Simulation summary

When SrNb2O4 (space group Pbcm) (temperature: 300, mass of: Sr, mass: 300.0) is calculated with Boltzmann equation in r²SCAN, with Sr's mass set to 300, the κ_l,avg (300 K, BTE, r2SCAN, mass of one element modified) is 22.50 W/mK, the lattice thermal conductivity along the most conductive direction at 300 K (BTE, r2SCAN, atomic mass of one element changed) is 31.07 W/mK, the lattice thermal conductivity along the least conductive direction at 300 K (BTE, r2SCAN, one element's atomic mass modified) is 7.20 W/mK, the ratio of κ_ph along the most conductive direction to that along the least conductive at 300 K with one element assigned a different mass (Boltzmann transport, r²SCAN meta-GGA) is 4.31, the isotopically pure average lattice thermal conductivity at 300 K (r2SCAN, BTE, one element's mass changed) is 22.87 W/mK and the average phonon linewidth-to-frequency ratio at 300 K from the r2SCAN Boltzmann transport equation with the mass of one element modified is 0.65 %.
When Gd2Cu2Sn (space group P4/mbm) is calculated with r²SCAN, the shear modulus of elasticity is 38 GPa and the E-modulus is 99 GPa.
When Hf2ZrN4 (space group Pnma, no. 62) is calculated with r²SCAN+rVV10, the formation energy per atom is -1.88 eV per atom.
When BiSbO4 (space group P-1, no. 2) is calculated with r²SCAN, the formation energy per atom is -1.48 eV per atom.
When Er5Bi2 (space group Cmcm, no. 63) is calculated with r²SCAN+rVV10 (remark: 4f moments left out; the magnetic order is undecided), the net magnetic moment μ is 0.03 Bohr magnetons per atom.
When Sr4Zn3Si5 (space group P63/mmc, no. 194) is calculated with r²SCAN, the shear modulus of elasticity is 48 GPa and the E-modulus is 113 GPa.
We ran r²SCAN+rVV10 on ZnAlSbTe (space group Pmn21, no. 31) and found that its net magnetic moment μ is 0.00 Bohr magnetons per atom.
We ran r²SCAN on a (0 1 1)-oriented surface of MnGe2Se4 (space group Pnma, no. 62) and found that its surface energy per unit area is 0.30 J m⁻².
We ran optB86b-vdW on ScAlCO (space group P63mc, no. 186) and found that its average volume per atom is 11.6 Å³/atom. As measured, ScAlCO (R-3m) has a volume of 11.55 Å³/atom (293 K, diffraction).
When ZnMnF6 (space group R-3, no. 148) is calculated with Boltzmann equation in r²SCAN+U (remark: without scattering by spins), the ratio of κ_ph along the most conductive direction to that along the least conductive (300 K, Boltzmann equation, r²SCAN+U) is 1.37, the lowest directional κ_L at 300 K (r2SCAN+U, phonon BTE) is 4.77 W/mK and the r2SCAN+U direction-averaged lattice thermal conductivity κ_L at 300 K is 5.35 W/mK.
We ran r²SCAN+U on Au3V2O8 (space group P-1, no. 2) (remark: the magnetic order is undecided) and found that its largest site-resolved magnetic moment is 0.17 μ_B, its net magnetization is 0.06 T, its magnitude of the spin polarization at the Fermi level is 8 % and its ferromagnetic stabilization energy relative to the lowest competing magnetic order is 0.0 meV per magnetic atom.
When KNO3-III is calculated with rev-vdW-DF2, the average volume per atom is 15.1 Å³/atom. Experimentally, KNO3 (R3m) has a volume of 15.53 Å³/atom (298 K, diffraction).
When ordered Mg0.2Zn0.8Se (space group I-4, no. 82) is calculated with r²SCAN+rVV10, the average volume per atom is 23.1 Å³/atom.
When TaPt3 (space group Pmmn) is calculated with r²SCAN, the K_0 is 284 GPa.
When LaRhGa4 (space group Pmma, no. 51) is calculated with r²SCAN+rVV10, the formation energy per atom is -0.68 eV per atom.
When CoPt2Al4 (space group R-3m) is calculated with GGA-PBEsol, the formation energy per atom is -0.88 eV per atom.